First-principles data

NaScSe₂ (R3̄m, rhombohedral)
functional: r2SCAN
density: 4.10 g/cm³
energy above competing phases: -138 meV/atom
cohesive energy: 4.39 eV/atom

Pb₃Ru₄O₁₃ (Pmma, orthorhombic)
functional: r2SCAN
density: 7.67 g/cm³
energy above competing phases: -15 meV/atom
cohesive energy: 4.74 eV/atom

Ag₁₁As (C2/m, monoclinic), ISPIN = 1
functional: r2SCAN
volume: 17.5 Å³ per atom

rocksalt ZrC
functional: r2SCAN+rVV10
volume: 13.0 Å³ per atom
experiment: volume 12.98 Å³/atom (298 K, diffraction)